{"formula": "AlH3", "sg": "R-3c", "case": "at 1.5 GPa", "experimental value": "AlH3 (Pnnm) at ambient pressure: volume = 9.52 Å³/atom (293 K, diffraction)", "xc": "WC", "volume per atom [Å³/atom]": 7.7}
{"formula": "GaAlNSb", "sg": "Pmm2", "xc": "BLYP", "mean density of states in a window of roughly ±0.2 eV centred on E_F [states/eV per atom]": 0.320, "average Fermi velocity [10⁵ m/s]": 7.323}
{"formula": "anatase TiO2", "sg": "I41/amd", "case": "+2.4% uniaxial strain along [001]", "xc": "PET-MAD-S 1.6 (machine-learned potential)", "lowest zone-center optical phonon frequency (negative if imaginary) [cm⁻¹]": 123.2}
{"formula": "orthorhombic NaLiC2", "sg": "Imm2", "xc": "PBE+D4", "harmonic mean of the directional hole effective masses [mₑ]": 1.706}
{"formula": "trigonal Ni3In5Al", "sg": "P3m1", "xc": "PBEsol", "volume per atom [Å³/atom]": 18.4}
{"formula": "monoclinic Sc7AlN8", "sg": "C2/m", "xc": "PBEsol", "shortest N–neighbor distance in the first coordination shell [Å]": 2.140, "distance from nitrogen to the furthest atom in its first coordination sphere [Å]": 2.279}
{"formula": "tetragonal SrPbTi2O6", "sg": "P4mm", "xc": "PBE", "electron band mass [mₑ]": 0.70}
{"formula": "Hf3Zr3C4", "sg": "P3m1", "xc": "r²SCAN", "volume per atom [Å³/atom]": 15.5}
{"formula": "WMoN2", "sg": "P3m1", "case": "+3% biaxial strain in the (10-10) plane, other dimensions held", "xc": "r²SCAN", "remark": "doubtful: the average over energy may be far from the value at the Fermi level itself, and can even change the other way", "mean density of states in a window of roughly ±0.2 eV centred on E_F [states/eV per atom]": 0.720}
{"formula": "monoclinic Sc4InAlN6", "sg": "Cm", "xc": "PET-OMAD-S (machine-learned potential)", "shear modulus (VRH average) [GPa]": 131.5, "modulus of elasticity (Hill average) [GPa]": 324.6, "Poisson's ratio (Hill)": 0.235, "aggregate compressional wave velocity V_P [km/s]": 8.592, "transverse sound velocity v_t of the polycrystalline aggregate [km/s]": 5.059, "Debye characteristic temperature from elastic data [K]": 752.2}
{"formula": "trigonal HgZnTe2", "sg": "P3m1", "case": "uniaxially strained by +1.5% along [0001], zero transverse strain", "xc": "Stillinger-Weber (force field)", "energy difference ΔE with respect to the unstrained lattice [meV per atom]": 1.486, "uniaxial stress σ (positive in tension) [GPa]": 1.028}
{"formula": "ScB2As3", "sg": "P-3m1", "xc": "PBE+D3(BJ)", "mean density of states in a window of roughly ±0.4 eV centred on E_F [states/eV per atom]": 0.527}
{"formula": "anti-CdCl2-type Cs2O", "sg": "R-3m", "case": "+2% biaxial (0001) strain at constant perpendicular cell length", "xc": "PBEsol", "energy difference ΔE with respect to the unstrained lattice [meV per atom]": 2.017, "average in-plane stress (σ_xx + σ_yy)/2 (tensile > 0) [GPa]": 0.549}
{"formula": "rhombohedral Hf3Ti2N5", "sg": "R-3m", "xc": "WC", "mean density of states in a window of roughly ±0.2 eV centred on E_F [states/eV per atom]": 0.379}
{"formula": "trigonal AgCuBr2", "sg": "P3m1", "xc": "PBE0+D3(BJ)-ATM", "computed minimum direct band gap [eV]": 2.738}
{"formula": "hexagonal SrZn5", "sg": "P6/mmm", "experimental value": "SrZn5 (Pnma): volume = 19.59 Å³/atom (diffraction)", "xc": "MACE-MPA-0 (machine-learned potential)", "volume per atom [Å³/atom]": 19.0}
{"formula": "SiO2", "sg": "C2/c", "case": "+1.6% biaxial strain in the (010) plane, other dimensions held", "experimental value": "SiO2 (amorphous): electron mass = 0.5 m_e (film, tunnelling effective mass, thermally grown thin oxide, Fowler-Nordheim tunnelling)", "xc": "PBE", "electron band mass [mₑ]": 0.55}
{"formula": "monoclinic Y2Sc3GaN6", "sg": "Cm", "case": "in the Y2Sc3InN6 lattice", "xc": "PBE", "computed electronic band gap [eV]": 0.54}
{"formula": "α-GaPO4", "sg": "P3121", "case": "+1.2% biaxial strain parallel to (0001)", "experimental value": "unstrained GaPO4 (P3121): volume = 12.60 Å³/atom (173 K, diffraction)", "xc": "SevenNet-0 (machine-learned potential)", "volume per atom [Å³/atom]": 13.9}
{"formula": "monoclinic RuNiSi2", "sg": "P21", "case": "+2% biaxial strain parallel to (001)", "xc": "MACE-MPA-0 (machine-learned potential)", "volume per atom [Å³/atom]": 12.4}
{"formula": "hexagonal CdHgTe2", "sg": "P-6m2", "case": "P = 0.5 GPa", "xc": "LDA", "average Fermi velocity [10⁵ m/s]": 4.142}
{"formula": "trigonal Ni2PCl", "sg": "P3m1", "xc": "PET-OMat-S (machine-learned potential)", "B_0 [GPa]": 67}
{"formula": "rhombohedral CdCoTe2", "sg": "R3m", "xc": "r²SCAN", "remark": "not the ground state", "net spin moment [Bohr magnetons per atom]": 0.62}
{"formula": "Cu", "sg": "Fm-3m", "experimental value": "C12 = 122.1 GPa (fcc)", "xc": "PBEsol", "remark": "doubtful", "c12 [GPa]": 148.6}